{"formula": "In2Ga3Sb5", "sg": "I-4m2", "case": "+2.4% biaxial strain in the (001) plane", "xc": "DFT-PBEsol", "remark": "doubtful", "strain energy [meV per atom]": 6.561}
{"formula": "La₃Ga₂Al₂Cl", "sg": "Cm", "case": "+0.8% uniaxial strain along [010]", "xc": "DFT-PBEsol", "longest Cl–neighbour distance in the first coordination sphere [Å]": 3.100, "average transverse strain [%]": -0.181}
{"formula": "rock-salt vanadium nitride", "lab value": "volume = 8.79 Å³/atom (diffraction)", "xc": "GFN1-xTB (tight binding)", "average volume per atom [Å³ per atom]": 8.3}
{"formula": "Zn₆SSe₅", "sg": "P3m1", "xc": "vdW-DF-cx", "average volume per atom [Å³ per atom]": 22.8}
{"formula": "ordered W₀.₅Mo₀.₅O₃", "case": "2D sheet, +2% biaxial strain in its plane", "xc": "DFT-PBE", "mean NN distance [Å]": 1.824, "geometric thickness (center to center of the outermost atoms) [Å]": 6.357, "smallest first-neighbour distance of molybdenum [Å]": 1.674, "longest Mo–neighbour distance in the first coordination sphere [Å]": 1.674}
{"formula": "BaHg₂CTe", "sg": "P3m1", "xc": "PET-MAD-S 1.6 (machine-learned potential)", "average volume per atom [Å³ per atom]": 26.9}
{"formula": "TaVWN₃", "sg": "Amm2", "xc": "DFT-PBEsol", "density of states within about 0.2 eV of the Fermi energy [states/eV per atom]": 0.399}
{"formula": "ordered GeS₁.₅Se₀.₅", "sg": "P3m1", "xc": "PBE+D3(BJ)", "density [g cm⁻³]": 4.443, "mean NN distance [Å]": 2.447, "a-axis length [Å]": 3.456, "unit cell dimension c [Å]": 23.15, "average Ge-site bond length (6 nearest neighbors) [Å]": 2.455}
{"formula": "cubic Laves phase SrAl₂", "xc": "DFT-PBEsol", "lowest zone-center optical phonon frequency (negative if imaginary) [1/cm]": 130.1}
{"formula": "VCrB7C", "sg": "Pm", "xc": "MACE-MPA-0 (machine-learned potential)", "lowest zone-center optical phonon frequency (negative if imaginary) [1/cm]": 186.3}
{"formula": "CuMg₄As₃", "sg": "P-6m2", "case": "at 4 GPa", "xc": "DFT-PBEsol", "average volume per atom [Å³ per atom]": 18.8}
{"formula": "ErFeAu4", "sg": "Pmma", "xc": "DFT-PBE", "a-axis length [Å]": 8.116, "b-axis length [Å]": 3.914, "unit cell dimension c [Å]": 7.190}
{"formula": "ScPb₂TaO₆", "sg": "Amm2", "case": "+4.5% biaxial strain in the (100) plane", "xc": "DFT-PBE", "remark": "doubtful", "strain energy [meV per atom]": 19.43}
{"formula": "K₂SbNbO₆", "sg": "Pmm2", "case": "-3% biaxial strain in the (100) plane", "xc": "PBE0@PBE", "calculated band gap [eV]": 3.67}
{"formula": "zinc telluride (ZnTe)", "sg": "F-43m", "case": "+0.5% biaxial strain in the (110) plane", "lab value": "unstrained ZnTe (F-43m): band gap = 2.39 eV (2 K)", "xc": "DFT-PBEsol", "calculated band gap [eV]": 1.17}
{"formula": "YTaSe₄", "sg": "C2/c", "xc": "DFT-PBE", "enthalpy of formation [eV atom⁻¹]": -1.10}